DFT results

Compound	Symmetry	Case	Method	Remark	Result	measured
Cs4PdPtTe4	C2/m	-	PBEsol	doubtful	static dielectric constant κ 11	-
ordered Ge$_{0.75}$Si$_{0.25}$C	Cm	(010) facet, 6.5 Å film	mBEEF	doubtful: it includes the strain energy of another functional's geometry	E$_{surf}$ 0.9 J m-2	-
HfCo4Ag	F-43m	-	r2SCAN	-	cell parameter a 6.829 Å	-
ordered CdSe$_{0.4}$Te$_{0.6}$	Imm2	(100) facet, 9.0 Å film	r2SCAN	-	computed smallest valence-to-conduction band gap at the same k-point 1.809 eV	-
In$_6$ReO$_{12}$	R$\bar{3}$	neutral V$_{\mathrm{O}}$ center (4-fold site), 38-atom cell	PBEsol	-	average DOS within approximately ±0.4 eV of the Fermi level 0.207 states/eV per atom; spin polarisation near the Fermi level 40.59 %; total magnetic moment per cell 1.98 μB; maximum site-projected spin moment 0.454 μB	-
Co$_2$Al$_3$	I4/mmm	-	r2SCAN	-	heat of formation -0.5 eV atom⁻¹	-
Pd$_2$Cu$_2$Ag$_3$	Cm	-	PET-OMat-S (machine-learned potential)	-	atomic volume 15 A^3/atom	-
Sr$_2$Ti$_2$Bi$_2$OF$_2$	I4/mmm	(100) facet, 8.1 Å film	LDA	-	average DOS within approximately ±0.2 eV of the Fermi level 0.408 states/eV per atom	-
barium indium oxide	Pmm2	neutral V$_{\mathrm{Ba}}$ center, 36-atom cell	HSE06	doubtful: the moment doesn't fit the electron count, so bands are partly filled on this k-mesh	computed max. energy gap near E$_F$ 1.682 eV; computed E$_{LUMO}$ − E$_{HOMO}$ 0.000 eV; total magnetic moment per cell 1.5 μB; maximum site-projected spin moment 0.575 μB	Ba2In2O5 (Ima2): optical gap = 2.94 eV (at an unstated temperature, by diffuse reflectance spectroscopy, on a polycrystal)
Ba$_3$Mn$_2$S$_6$	Fmmm	-	PBEsol+DMFT	-	maximum long-time d-shell magnetic moment in the paramagnetic phase 3.650 μB; maximum short-time (τ = 0) d-shell moment 3.817 μB	-
ZrTiTe$_3$	P2$_1$/m	(010) facet, 3.8 Å film	r2SCAN	-	electron affinity 4.7 eV	-
BaCuSe$_2$	P4/nmm	(001) facet, 9.4 Å film	PBEsol	-	average DOS within approximately ±0.2 eV of the Fermi level 0.408 states/eV per atom	-